1. KAlSe2 in I4/mcm: optB88-vdW average volume per atom 26.2 Å³ per atom
2. Hf4SiC2As in P-6m2: PBEsol average volume per atom 15.3 Å³ per atom
3. RbNaS in P4/nmm, uniaxial strain ∥ [001]: +0.5%: PBEsol+D3(BJ) average volume per atom 25.5 Å³ per atom [measured: unstrained RbNaS (P4/nmm): volume = 27.78 Å³/atom (diffraction)]
4. K3BAsP in Cc: MACE-MPA-0 (machine-learned potential) average volume per atom 30.1 Å³ per atom
5. Cd7Se5Te2 in R-3m: PBEsol average volume per atom 23.6 Å³ per atom
6. Ca2CdI5Br in Cm: HSE06+D3(BJ) average volume per atom 35.9 Å³ per atom
7. Ba2PbSnSe3S in Pm: PBEsol average volume per atom 30.7 Å³ per atom
8. SO2 in Aea2, at 1 gigapascals: r²SCAN+D3(BJ) average volume per atom 16.1 Å³ per atom [measured: SO2 (Aea2) at ambient pressure: volume = 18.45 Å³/atom (143 K, diffraction)]
9. Ti2NbAl3 in Cmmm: r2SCAN average volume per atom 16.2 Å³ per atom
10. InGa3Te2Se2 in R3m, +0.5% biaxial strain parallel to (0001): PET-OMat-S+D3(BJ) (machine-learned potential) average volume per atom 28.5 Å³ per atom
11. RbAg3Te2 in P-3m1, -0.8% biaxial strain parallel to (0001): rMS-RPBEl average volume per atom 40.8 Å³ per atom [measured: unstrained RbAg3Te2 (C2/m): volume = 28.47 Å³/atom (diffraction)]
12. La2In3AgS8 in Imm2: LDA average volume per atom 24.6 Å³ per atom